When orthorhombic GeS (Pnma) is calculated with hybrid DFT (HSE06), the computed maximum bandgap in the neighbourhood of the Fermi energy is 1.679 eV and the computed E_LUMO − E_HOMO is 1.679 eV. In the lab, GeS (Pnma) shows a band gap of 1.8 eV (orthorhombic).
When Ag_Mg (4-fold site) in magnesium boron nitride (#123) (1 in 24) is calculated with PBEsol0 (remark: doubtful), the computed maximum bandgap in the neighbourhood of the Fermi energy is 1.212 eV.
We ran r²SCAN0 on BiGa16Se15 (#156) (remark: doubtful) and found that its computed maximum bandgap in the neighbourhood of the Fermi energy is 1.705 eV.
When Tl_K[0] (site 1 of 2) in AsCl6K2Tl (#146) (30-atom cell) is calculated with DD-r²SCANH, the computed maximum bandgap in the neighbourhood of the Fermi energy is 3.748 eV and the computed E_LUMO − E_HOMO is 3.748 eV.
We ran DFT (PBEsol) on Zn_Li (site 1 of 2) in BeLi2Se4Si (#82) (6.25% Zn) and found that its computed maximum bandgap in the neighbourhood of the Fermi energy is 2.482 eV and its computed E_LUMO − E_HOMO is 0.000 eV.
When Li2MnSnSe4 (I-4) is calculated with hybrid DFT (HSE06), the computed maximum bandgap in the neighbourhood of the Fermi energy is 2.562 eV, the computed E_LUMO − E_HOMO is 2.562 eV and the largest local spin magnetic moment μ_spin is 4.468 μ_B. In experiments on Li2MnSnSe4 (orthorhombic), the band gap is 2.03 eV.
When Be_Mg in rocksalt magnesia (1 in 27) is calculated with RS-DDH, the computed maximum bandgap in the neighbourhood of the Fermi energy is 7.739 eV and the computed E_LUMO − E_HOMO is 7.739 eV. Measurements on undoped MgO (rock salt, Fm-3m) find a band gap of 7.7 eV.
We ran evGW@r²SCAN on Pb7Se8Sn (#2) and found that its computed maximum bandgap in the neighbourhood of the Fermi energy is 0.430 eV and its computed E_LUMO − E_HOMO is 0.430 eV.
We ran hybrid DFT (HSE06) on Ge11Si5 (R3m) and found that its computed maximum bandgap in the neighbourhood of the Fermi energy is 1.035 eV and its computed E_LUMO − E_HOMO is 1.035 eV.
When F_O in haydeeite (Cl2Cu3H6MgO6) (1 in 18) is calculated with hybrid DFT (HSE06), the computed maximum bandgap in the neighbourhood of the Fermi energy is 1.554 eV, the computed E_LUMO − E_HOMO is 1.554 eV, the net spin magnetisation per cell is 8 μ_B and the largest local spin magnetic moment μ_spin is 0.773 μ_B.
When V_Y[0] in monoclinic F6KRb2Y (40-atom cell) is calculated with DFT (r2SCAN), the computed maximum bandgap in the neighbourhood of the Fermi energy is 4.724 eV and the computed E_LUMO − E_HOMO is 0.304 eV.
When Ga_Si in Cu2S2Se2SiZn (#42) (1 in 4) is calculated with DFT (LDA), the computed maximum bandgap in the neighbourhood of the Fermi energy is 0.646 eV and the computed E_LUMO − E_HOMO is 0.000 eV.
We ran hybrid DFT (HSE06) on PdSi3P4 (I-42m) and found that its computed maximum bandgap in the neighbourhood of the Fermi energy is 0.964 eV and its computed E_LUMO − E_HOMO is 0.964 eV.
When Ge_S in beta-gallium(II) sulfide (1 in 16) is calculated with DD-RSH-CAM (remark: doubtful), the computed maximum bandgap in the neighbourhood of the Fermi energy is 0.997 eV. In experiments on undoped GaS (P63/mmc), the band gap is 2.5 eV.
When CdBi2PbO6 (R3) is calculated with HISS, the computed maximum bandgap in the neighbourhood of the Fermi energy is 3.787 eV and the computed E_LUMO − E_HOMO is 3.787 eV.
We ran hybrid DFT (HSE06) on P_Se (site 1 of 3) in Rb2SSb2Se3 (#1) (1 in 12) and found that its computed maximum bandgap in the neighbourhood of the Fermi energy is 1.261 eV, its computed E_LUMO − E_HOMO is 0.894 eV, its net spin magnetisation per cell is 1 μ_B and its largest local spin magnetic moment μ_spin is 0.305 μ_B.
When B at the Zn position in ZnGaInO4 (R3m) (1 in 4) is calculated with hybrid DFT (HSE06), the computed maximum bandgap in the neighbourhood of the Fermi energy is 2.546 eV and the computed E_LUMO − E_HOMO is 0.000 eV. Measurements on undoped ZnGaInO4 (R-3m) find a band gap of 3.5 eV (single crystal).
When Bi_Li in LiNbO3-type lithium tantalate (12.5% Bi) is calculated with DD-RSH-CAM (remark: doubtful: the moment doesn't fit the electron count, so bands are partly filled on this k-mesh), the computed maximum bandgap in the neighbourhood of the Fermi energy is 4.335 eV, the computed E_LUMO − E_HOMO is 0.000 eV, the net spin magnetisation per cell is 0.750 μ_B and the largest local spin magnetic moment μ_spin is 0.153 μ_B. Measurements on undoped LiTaO3 (R3c) find a band gap of 4.7 eV.
When Zn_Al in aluminium selenide (#109) (1 in 16) is calculated with hybrid DFT (HSE06), the computed maximum bandgap in the neighbourhood of the Fermi energy is 3.221 eV and the computed E_LUMO − E_HOMO is 0.000 eV. In experiments on undoped Al2Se3 (defect wurtzite, P63mc), the band gap is 3.1 eV (300 K).
When Ca_Li in ferroelectric LN (#161) (1 in 8) is calculated with DFT (PBEsol), the computed maximum bandgap in the neighbourhood of the Fermi energy is 2.946 eV and the computed E_LUMO − E_HOMO is 0.000 eV. In experiments on undoped LiNbO3 (R3c), the band gap is 3.88 eV (UV absorption edge).
We ran hybrid DFT (HSE06) on a neutral Fe vacancy in Ba3Fe3Si2TaO14 (P321) (46-atom cell) (remark: not the ground state) and found that its computed maximum bandgap in the neighbourhood of the Fermi energy is 1.325 eV, its computed E_LUMO − E_HOMO is 1.325 eV, its net spin magnetisation per cell is 22 μ_B and its largest local spin magnetic moment μ_spin is 4.061 μ_B.
We ran hybrid DFT (HSE06) on Si_O (site 1 of 3) in tantalum(V) oxide (#59) (5% Si) and found that its computed maximum bandgap in the neighbourhood of the Fermi energy is 1.588 eV and its computed E_LUMO − E_HOMO is 0.967 eV. In the lab, undoped Ta2O5 (phase not stated) shows a band gap of 4.0 eV (approximate).
When chalcopyrite cadmium germanium arsenide is calculated with PBE0-1/3, the computed maximum bandgap in the neighbourhood of the Fermi energy is 1.510 eV and the computed E_LUMO − E_HOMO is 1.510 eV. In the lab, it shows a band gap of 0.53 eV (chalcopyrite, 298 K).
When bismuth trisulfide (#2) is calculated with DFT (r2SCAN), the computed maximum bandgap in the neighbourhood of the Fermi energy is 0.945 eV and the computed E_LUMO − E_HOMO is 0.945 eV. In experiments on Bi2S3 (orthorhombic, Pnma), the band gap is 1.3 eV.
We ran DFT (LDA) on V_O[0] (site 6 of 6) in B3KO6Zn (#2) (44-atom cell) and found that its computed maximum bandgap in the neighbourhood of the Fermi energy is 3.400 eV and its computed E_LUMO − E_HOMO is 3.400 eV.
When Mg_Zn (site 1 of 2) in Cd2O5Zn3 (#166) (1 in 12) is calculated with hybrid DFT (HSE06), the computed maximum bandgap in the neighbourhood of the Fermi energy is 1.774 eV and the computed E_LUMO − E_HOMO is 1.774 eV. Measurements on Cd0.4Zn0.6O (alloy, wurtzite, P63mc) find an optical gap of 2.95 eV (direct, electrodeposited polycrystalline film, optical transmission).
We ran M08-SO on AlCsTe3 (#14) and found that its computed maximum bandgap in the neighbourhood of the Fermi energy is 4.099 eV and its computed E_LUMO − E_HOMO is 4.099 eV.
We ran MS0 on HgB2C8N8 (P-3m1) and found that its computed maximum bandgap in the neighbourhood of the Fermi energy is 5.069 eV and its computed E_LUMO − E_HOMO is 5.069 eV.
We ran GW (G0W0 from r²SCAN) on Se_i[0] in CsF6KSe (#149) (27-atom cell) (remark: doubtful) and found that its computed maximum bandgap in the neighbourhood of the Fermi energy is 3.767 eV.
We ran hybrid DFT (HSE06) on AsBiNiO5 (#2) and found that its computed maximum bandgap in the neighbourhood of the Fermi energy is 4.284 eV, its computed E_LUMO − E_HOMO is 4.284 eV and its largest local spin magnetic moment μ_spin is 1.762 μ_B.
We ran DFT (PBEsol) on 2H epsilon-gallium(II) selenide and found that its computed maximum bandgap in the neighbourhood of the Fermi energy is 0.748 eV and its computed E_LUMO − E_HOMO is 0.748 eV. When it is measured, the band gap is 2.1 eV (layered bulk, photoluminescence).
When AuKPRb (#38) is calculated with HISS, the computed maximum bandgap in the neighbourhood of the Fermi energy is 1.563 eV and the computed E_LUMO − E_HOMO is 1.563 eV.